{"formula": "BaAu2(SO4)4", "sg": "I422", "xc": "G0W0 with spin-orbit coupling", "calculated bandgap [eV]": 4.5}
{"formula": "Fe1 Si2 Y1", "sg": "P21/m", "case": "no spin", "xc": "r2SCAN", "density ρ [g/cm3]": 5.16, "E_coh per atom [eV atom⁻¹]": 5.15, "density of states at the Fermi energy [per eV per atom]": 0.342}
{"formula": "cubic Li3Bi", "sg": "Fm-3m", "xc": "r2SCAN+rVV10", "V/N [Å^3/atom]": 19}
{"formula": "demicheleite-(Cl) (BiSCl)", "sg": "Pnma", "xc": "r2SCAN+rVV10", "V/N [Å^3/atom]": 25, "expt.": "volume = 25.33 Å³/atom (diffraction)"}
{"formula": "F6 S2 Sb2 Si1", "sg": "C2", "xc": "an independent-particle absorption spectrum (r2SCAN+rVV10, shifted to HSE06's gap)", "Δn(589 nm)": 0.108, "index of refraction at 589 nm": 2.05, "calculated energy of the absorption threshold above the fundamental gap [eV]": 0.34}
{"formula": "Hg2 Si1 Sr5", "sg": "I4/mcm", "xc": "r2SCAN", "maximum local moment m_max [μB]": 0.08, "net magnetization [T]": 0.06, "unsigned degree of spin polarisation at EF [%]": 62}
{"formula": "AgAlSiSe4", "sg": "I-4", "xc": "r2SCAN", "V/N [Å^3/atom]": 26}
{"formula": "Re1 Si1", "sg": "P213", "xc": "r2SCAN", "V/N [Å^3/atom]": 14, "expt.": "volume = 13.61 Å³/atom (diffraction)"}
{"formula": "Ba2 Bi1 In1 S5", "sg": "Cmc21", "xc": "r2SCAN+rVV10", "V/N [Å^3/atom]": 27, "expt.": "volume = 27.36 Å³/atom (293 K, diffraction)"}
{"formula": "K1 N6 Na1", "sg": "I422", "xc": "r2SCAN", "V/N [Å^3/atom]": 15}
{"formula": "Nb4TcSb", "sg": "P3m1", "xc": "anisotropic Eliashberg theory in r2SCAN", "Tc within anisotropic Migdal-Eliashberg theory at the r2SCAN level [K]": 2.2}
{"formula": "Na1 Sc4 Se5", "sg": "R3m", "xc": "r2SCAN+rVV10", "lowest plasma energy ħω_p over all polarisations [eV]": 1.09, "fraction of incident solar radiation absorbed by a flat surface [%]": 57, "localised surface plasmon Q factor (−ε1/ε2) for 633 nm light": 0.00, "power reflection coefficient at 633 nm [%]": 10, "T_vis (daylight, 200 nm thick film) [%]": 9, "reflectivity difference ΔR between polarisations at λ = 633 nm [points]": 4}